ZrSi<sub>2</sub>O<sub>6</sub> (C222, orthorhombic) | SevenNet-l3i5 (machine-learned potential) | average volume per atom: 17.6 Å3/atom
NaInW<sub>2</sub>O<sub>8</sub> (I-4, tetragonal) | PET-MAD-S 1.6 (machine-learned potential) | average volume per atom: 12.0 Å3/atom; vs experiment: NaInW2O8 (P2/c): volume = 12.27 Å³/atom (diffraction)
TaWSe4 (P-6m2), +1.5% biaxial strain in the (0001) plane, other dimensions held | PBE+D3(BJ) | DOS near E<sub>F</sub> (about ±0.2 eV): 0.420 states/eV per atom | strain energy: 6.106 meV/atom | average in-plane stress (tensile positive): 3.252 GPa
Ge<sub>2</sub>SSe (P1, triclinic) | PET-OMat-S (machine-learned potential) (remark: doubtful: it includes the strain energy of another functional's geometry) | ΔE vs. Pm order: -0.211 meV/atom
ordered Ba0.5Sr0.5HfO3 (No. 25), +3% (100) biaxial strain | HSE06@PBE | calculated band gap: 5.32 eV
RuFeSi4 (R-3m) | PET-OMat-S (machine-learned potential) | C<sub>44</sub>: 65.45 GPa
HfTiN<sub>2</sub> (P4/mmm, tetragonal), shear strain of +3.6% between the [100] and [001] directions | vdW-DF | DOS near E<sub>F</sub> (about ±0.2 eV): 0.444 states/eV per atom | Fermi-surface average of v<sub>F</sub>: 6.815 10⁵ m/s | strain energy: 5.634 meV/atom | σ<sub>shear</sub>: 4.670 GPa
K2Ti6V2O17 (C2/m) | DFT-r2SCAN | maximum site-projected spin moment: 0.990 Bohr magnetons
NbPtSe<sub>4</sub> (P2<sub>1</sub>/m, monoclinic) | DFT-r2SCAN (remark: doubtful: it includes the strain energy of another functional's geometry) | formation energy: -0.66 eV per atom
Li<sub>4</sub>SbFe<sub>3</sub>O<sub>8</sub> (C2/m, monoclinic) | PBE+U | maximum site-projected spin moment: 4.270 Bohr magnetons
NaPSe<sub>2</sub> (C2/m, monoclinic) | DFT-PBE | direction-averaged hole mass m<sub>h</sub> (harmonic mean): 1.498 m₀
Al2AsSb (R3m) | DFT (LDA) | calculated E<sub>g</sub> (direct): 0.241 eV
WMoSe<sub>2</sub>Te<sub>2</sub> (P3m1, trigonal) | r²SCAN+rVV10 | average volume per atom: 23.1 Å3/atom
AgCuGa<sub>2</sub>Se<sub>4</sub> (I-4, tetragonal), +2% biaxial (001) strain at constant perpendicular cell length | DFT-PBE | average nearest-neighbor distance ⟨d<sub>NN</sub>⟩: 2.516 Å | shortest center-to-vertex distance in the Se coordination polyhedron: 2.490 Å | longest Se bond length in the first coordination shell: 2.674 Å
WMoSSe<sub>3</sub> (P3m1, trigonal), +2% biaxial (0001) strain at constant perpendicular cell length | PBE0@PBE | calculated E<sub>g</sub> (direct): 2.502 eV
CsTlSnF<sub>6</sub> (P3m1, trigonal) | AM05 (remark: doubtful) | electron band mass: 1.92 m₀
3C-SiC (F-43m), -1% biaxial strain in the (001) plane | DFT-PBE | strain energy: 2.894 meV/atom | average in-plane stress (tensile positive): -4.413 GPa
LuLaRu<sub>6</sub>Si<sub>4</sub> (P6/mmm, hexagonal) | DFT-PBE (remark: doubtful) | DOS near E<sub>F</sub> (about ±0.4 eV): 0.824 states/eV per atom
Ga<sub>2</sub>Al<sub>3</sub> (Immm, orthorhombic) | DFT-r2SCAN (remark: doubtful: it includes the strain energy of another functional's geometry) | formation energy: 0.07 eV per atom
zinc-blende ZnS (F-43m), +1.5% biaxial strain in the (110) plane | GW (G0W0@PBE) | calculated E<sub>g</sub> (direct): 3.202 eV; vs experiment: unstrained ZnS (sphalerite, F-43m): band gap = 3.6 eV (at Γ)
HfSi (P6<sub>3</sub>/mmc, hexagonal), at p = 3 GPa | DFT-PBE (remark: doubtful: the k-mesh, or the interpolation on it, may be too coarse) | DOS near E<sub>F</sub> (about ±0.2 eV): 0.335 states/eV per atom | Fermi-surface average of v<sub>F</sub>: 4.629 10⁵ m/s
InGa<sub>3</sub>N<sub>3</sub>Sb (Pmm2, orthorhombic) | DFT-PBE | lattice constant a: 3.263 Å | b-axis lattice constant: 7.883 Å | c lattice constant: 5.004 Å | ρ: 6.293 g/cm3 | average nearest-neighbor distance ⟨d<sub>NN</sub>⟩: 2.135 Å | shortest center-to-vertex distance in the Sb coordination polyhedron: 2.742 Å
La2PtSiO6 (P4/mmm) | DFT-PBE | formation energy: -2.25 eV per atom
Re<sub>3</sub>Se<sub>5</sub>S, freestanding sheet | HSE03 | maximum site-projected spin moment: 0.938 Bohr magnetons